First-principles data

When Sr5B4TeO14 (P4/mnc) is calculated with an estimate of Ce³⁺'s light (r2SCAN+U ΔSCF and a learned potential's force constants), the predicted Stokes shift ΔS of the Ce³⁺ activator is 0.62 eV and the estimated FWHM of each of the two Ce³⁺ emission bands at 300 K is 347 meV. We ran an estimate of Ce³⁺'s light (PBEsol ΔSCF and a learned potential's force constants) on SrCs4H6 (R-3c) and found that its predicted Stokes shift ΔS of the Ce³⁺ activator is 0.44 eV and its estimated FWHM of each of the two Ce³⁺ emission bands at 300 K is 361 meV.